| Crystal | Space group | Case | measured | Functional | Enthalpy of formation [eV atom⁻¹] |
|---|---|---|---|---|---|
| A15 triniobium aluminide | Pm-3n | - | formation enthalpy = -77 kJ/mol (powder, 298 K, Knudsen effusion vapour pressure) | r2SCAN+rVV10 | -0.22 |
| hexagonal FeGa | P6/mmm | - | - | r²SCAN | -0.12 |
| rhombohedral Hg₃VO₂F₆ | R-3m | - | - | r2SCAN+rVV10 | -1.95 |
| Tl2Fe2HfMo6O24 | P-1 | - | - | r2SCAN+U | -2.00 |
| Sr2Ti6O11N2 | Cm | - | - | r²SCAN | -3.08 |
| orthorhombic CoCrO₄ (cobaltous chromate) | Cmcm | - | - | HSE06 | -1.49 |
| rhombohedral Zr₃O₂ | R-3c | - | - | PBEsol | -2.23 |
| tetragonal YNbSi | P4/nmm | - | - | r²SCAN | -0.72 |
| cubic MnPd₆Bi | Fm-3m | - | - | r²SCAN | -0.30 |
| monoclinic Sn₂SbTe₄ | C2/m | - | - | r2SCAN+rVV10 | -0.16 |
| monoclinic Sc₅HfC₄ | C2/m | - | - | r²SCAN | -0.68 |
| tetragonal BaPdTl₃ | I4mm | - | - | r²SCAN | -0.42 |
| Sc3CuAl3Ge2 | P-62m | - | - | r²SCAN | -0.68 |
| rhombohedral NiPtO₂ | R-3m | - | - | r2SCAN+U | -0.91 |
| rutile hafnium dioxide | P4₂/mnm | spin polarisation off | HfO2 (monoclinic, P21/c): formation enthalpy = -1113 kJ/mol (298 K) | r²SCAN | -3.76 |
| tetragonal LuYIr₈B₈ | P-4m2 | - | - | r²SCAN | -0.54 |
| La2Ta2(PO4)4(SO4)(SeO4) | P1 | - | - | HSE06 | -2.40 |
| tetragonal Li₉Sc₂₆Ru₁₈ | P4mm | - | - | MS2 | -0.35 |
| hexagonal Ta₃AlC₂ | P6₃/mmc | - | - | r²SCAN | -0.65 |
| tetragonal CsAgO | I4/mmm | - | - | HSE06 | -0.73 |
| orthorhombic ZrNiGe | Pnma | - | - | r²SCAN | -0.82 |
| tetragonal ScInS₃ | I4₁/amd | - | - | HSE06 | -1.39 |
| orthorhombic Li₂MnSiO₄ (dilithium manganese silicate) | Pmn2₁ | - | - | r²SCAN | -2.55 |
| tetragonal Ti₂TaMo₂ | I4/mmm | - | - | r²SCAN | -0.09 |